First-principles data

Task: estimate the PBEsol result for Cu2SiSe3 [Cmc21, orthorhombic].
Answer: calculated bandgap energy 0.53 eV

Q: What does PBEsol give for PuCo2 [Fd-3m] (remark: doubtful)?
A: The mean atomic volume is 13.8 Å³ per atom.
Experimentally, it has a volume of 14.55 Å³/atom (diffraction).

Task: estimate the GW (G0W0@r2SCAN) result for Cd3ZnS4 [R-3m, rhombohedral].
Answer: calculated bandgap energy 1.07 eV

Q: What does PBEsol give for BaAl2Sn2O8 [P-3]?
A: The mean atomic volume is 17.3 Å³ per atom.

Task: estimate the r2SCAN result for Ga3Al2As5 [I-4m2, tetragonal] (+3% strain along [100], no Poisson relaxation).
Answer: mean nearest-neighbour (NN) spacing 2.468 angstrom, shortest Al–neighbor distance in the first coordination shell 2.465 angstrom and d_max from Al to its first coordination shell 2.493 angstrom

Q: What does PBEsol+D3(BJ) give for Sb2Se2Te [R-3m, rhombohedral] (at p = 1 GPa)?
A: The mean atomic volume is 26.6 Å³ per atom.
Experimentally, Sb2Se2Te (R3m) at ambient pressure has a volume of 28.79 Å³/atom (diffraction).

Task: estimate the r2SCAN+SOC result for Sc5Sb4S [I4/m] (remark: doubtful: it includes the strain energy of another functional's geometry).
Answer: formation energy from the elements -1.30 eV per atom

Task: estimate the PBEsol result for La6PAs5 [C2/m, monoclinic] ([001]–[010] shear strain: +1.5%).
Answer: calculated bandgap energy 0.00 eV

Q: What does MACE-MPA-0 (machine-learned potential) give for WPt7 [I4/mmm, tetragonal]?
A: The formation energy from the elements is -0.17 eV per atom.

Q: What does HSE06 give for In3Ga2P5 [I-4m2] (remark: doubtful: it includes the strain energy of another functional's geometry)?
A: The formation energy from the elements is -0.37 eV per atom.

Task: estimate the r2SCAN result for GaAlSb2 [Pmm2, orthorhombic].
Answer: unit cell dimension a 4.360 angstrom, cell length b 4.360 angstrom, c 18.45 angstrom, D_calc 4.832 g/cm3 and mean nearest-neighbour (NN) spacing 2.666 angstrom

Q: What does SCAN+rVV10 give for manganese dicyanamide [P42/mnm, tetragonal] (remark: not the ground state)?
A: The total magnetic moment per atom is 0.45 μ_B/atom.

Q: What does r2SCAN-L give for L12 FePd3 [Pm-3m, cubic] (at p = 2.5 GPa) (remark: doubtful)?
A: The mean Fermi speed is 2.953 10⁵ m/s.

Task: estimate the rVV10 result for C12H12Br4CuN2 [P-1] (remark: doubtful: a missing or small moment may come from starting with too little spin, or none).
Answer: electronic density of states near the Fermi level (within about 0.4 eV) 0.086 states/eV per atom

Task: estimate the HSE06 result for CsBrF2 [R-3m].
Answer: calculated bandgap energy 4.92 eV

Q: What does r2SCAN give for trirutile Ta2VO6 (remark: not the ground state)?
A: The mean atomic volume is 11.6 Å³ per atom.
In experiments on it, the volume is 11.05 Å³/atom (diffraction).

Q: What does r2SCAN give for Co2NiCu [P4mm, tetragonal]?
A: The formation energy from the elements is 0.04 eV per atom.

Task: estimate the PET-OMat-S+D3(BJ) (machine-learned potential) result for C12H10CuN12 [P-1] (+1.5% biaxial strain in the (001) plane).
Answer: mean atomic volume 11.1 Å³ per atom
When unstrained C12H10CuN12 (P-1) is measured, the volume is 10.92 Å³/atom (293 K, diffraction).

Task: estimate the PET-OMat-S (machine-learned potential) result for CsCl-type HfIr.
Answer: mean atomic volume 17.6 Å³ per atom

Q: What does r2SCAN give for Nb2TaSiGe5 [C2, monoclinic]?
A: The unit cell dimension a is 4.946 angstrom, the cell length b is 8.564 angstrom, the c is 6.733 angstrom, the D_calc is 8.827 g/cm3, the mean nearest-neighbour (NN) spacing is 2.632 angstrom and the cell angle beta (conventional cell) is 90.08 degrees.

Task: estimate the HISS result for yttrium oxyiodide [P4/nmm, tetragonal] (in the unit cell of PuOI).
Answer: calculated Eg^dir 4.992 eV

Task: estimate the r2SCAN result for SrMgYTaO6 [F-43m].
Answer: formation energy from the elements -3.26 eV per atom

Q: What does OFR2 give for CuGaP2Se6 [P-31c, trigonal]?
A: The calculated bandgap energy is 0.27 eV.

Q: What does TM give for FeMn2Si2 [Immm, orthorhombic] (remark: doubtful: it includes the strain energy of another functional's geometry)?
A: The formation energy from the elements is -0.32 eV per atom.